We ran DFT (PBEsol) on LuNi3Cu2 (P6/mmm) and found that its V/N is 13.1 Å^3/atom.

We ran vdW-DF on rhombohedral perovskite NbKO₃ ((101̄0) biaxial strain, ε = +1%) and found that its V/N is 14.0 Å^3/atom. When unstrained NbKO3 (P4mm) is measured, the volume is 12.98 Å³/atom (diffraction).

We ran DFT (PBEsol) on hcp Al (P63/mmc) and found that its V/N is 16.3 Å^3/atom. In experiments on Al (Fm-3m), the volume is 16.41 Å³/atom (diffraction).

When GaInLu (P6̄m2) is calculated with hybrid DFT (HSE06), the V/N is 21.9 Å^3/atom.

When InYAgNaI₆ (R3) ((0001) biaxial strain, ε = -1%) is calculated with DFT (PBEsol), the V/N is 37.6 Å^3/atom.

When Ga₂FeTe₄ (P4̄2m) (-1.2% uniaxial deformation along [001]) is calculated with DFT (PBEsol) (remark: not the ground state), the V/N is 29.0 Å^3/atom.

We ran OFR2 on Pt₃Mo (Pmmn) and found that its V/N is 15.0 Å^3/atom.

When GaAl2N3 (I4/mmm) is calculated with DFT (PBEsol), the V/N is 8.7 Å^3/atom.

We ran SCAN on Ti2WCu (P4/mmm) and found that its V/N is 14.9 Å^3/atom.

When Nb₃Ti₂N₅ (P6̄m2) is calculated with DFT (PBEsol), the V/N is 10.2 Å^3/atom.

We ran DFT (r2SCAN) on CaMgPt2Al (I-4m2) and found that its V/N is 19.4 Å^3/atom.

We ran MACE-MPA-0 (machine-learned potential) on RbKAuAs (P21/m) and found that its V/N is 32.4 Å^3/atom.

We ran r2SCAN+rVV10 on ordered Cu₂CdSi₀.₅Ge₀.₅S₄ (Pm) and found that its V/N is 19.2 Å^3/atom.

We ran DFT (PBEsol) on ordered BaTeSe₁.₅S₀.₅ (Fmm2) and found that its V/N is 29.6 Å^3/atom.

When AuRhMg₄ (P4/mmm) is calculated with SCAN+rVV10, the V/N is 17.2 Å^3/atom.

When TiSrSb (I4/mmm) ((110) biaxial strain, ε = +0.5%) is calculated with DFT (PBEsol), the V/N is 27.0 Å^3/atom.